SevenNet-l3i5 (machine-learned potential) run on Cr2WHfN4 in P3m1, -1% biaxial strain in the (0001) plane finished: average volume per atom = 9.7 Å³ per atom
PBE run on CuAgBrI in R3m (remark: doubtful) finished: average volume per atom = 29.8 Å³ per atom
r2SCAN+D3(BJ) run on GaB3N4 in C2/m finished: average volume per atom = 10.0 Å³ per atom
PET-OMat-S+D3(BJ) (machine-learned potential) run on In2SeS in P-6m2, P-6m2 order with 33% unlike pairs finished: average volume per atom = 27.9 Å³ per atom
PBE run on Nb4AsP3 in Cc, Cc order with 38% unlike pairs finished: average volume per atom = 16.4 Å³ per atom
PET-OMat-S (machine-learned potential) run on PtPdSi4 in R-3m finished: average volume per atom = 15.5 Å³ per atom
r²SCAN run on bct silicon in I4/mmm finished: average volume per atom = 21.3 Å³ per atom [measured: Si (Fd-3m): volume 20.02 Å³/atom (diffraction)]
GFN1-xTB (tight binding) run on zinc-blende indium phosphide in F-43m finished: average volume per atom = 26.7 Å³ per atom [measured: volume 25.27 Å³/atom (diffraction)]
Tersoff (force field) run on Ge9Si7 in P3m1 finished: average volume per atom = 21.4 Å³ per atom
PBEsol run on famatinite (Cu3SbS4), +1.5% biaxial strain in the (001) plane finished: average volume per atom = 19.2 Å³ per atom [measured: unstrained Cu3SbS4 (I-42m): volume 19.49 Å³/atom (diffraction)]
PET-OMat-S+D3(BJ) (machine-learned potential) run on niobium oxytrichloride in P-42_1m, +3.6% uniaxial strain along [100] finished: average volume per atom = 23.8 Å³ per atom [measured: unstrained NbOCl3 (P-421m): volume 23.43 Å³/atom (diffraction)]
PBE+D3(BJ) run on CuSe in Fm-3m finished: average volume per atom = 16.3 Å³ per atom [measured: CuSe (P63/mmc): volume 19.31 Å³/atom (diffraction)]
WC run on Pd3Ni3GeSi2 in P-6, -1% biaxial strain in the (0001) plane finished: average volume per atom = 12.6 Å³ per atom
PET-OMAD-S (machine-learned potential) run on Al4GaP4Sb in Cm, -4.5% biaxial strain in the (001) plane finished: average volume per atom = 20.8 Å³ per atom
PBE+U run on Gd2AlGe3 in Pnma finished: average volume per atom = 21.8 Å³ per atom
LDA run on Cd2ZnCl6 in C2/m, +0.8% biaxial strain in the (010) plane finished: average volume per atom = 22.0 Å³ per atom
PET-OMat-S (machine-learned potential) run on Ta2Nb4CN2 in C2, -1% uniaxial strain along [001] finished: average volume per atom = 13.8 Å³ per atom
PET-OMAD-S (machine-learned potential) run on tungsten trisulfide in P4/nmm finished: average volume per atom = 28.4 Å³ per atom
PBE run on LaNbO4 in I41/a, +2% biaxial strain in the (001) plane finished: average volume per atom = 14.7 Å³ per atom [measured: unstrained LaNbO4 (C2/c): volume 13.85 Å³/atom (diffraction)]
PET-MAD-S 1.6+D3(BJ) (machine-learned potential) run on La2PbS4 in I-42d, +1.5% uniaxial strain along [110] finished: average volume per atom = 24.2 Å³ per atom
PBE run on Zr2GeSiO8 in Pmmm finished: average volume per atom = 11.2 Å³ per atom
PBE run on Cu2NiTe3 in P-6m2 finished: average volume per atom = 24.8 Å³ per atom
PBEsol run on L10 titanium aluminide, -2% uniaxial strain along [100] finished: average volume per atom = 15.6 Å³ per atom
r2SCAN+rVV10 run on aluminum in Fm-3m, started as fcc finished: average volume per atom = 15.8 Å³ per atom [measured: volume 16.41 Å³/atom (diffraction)]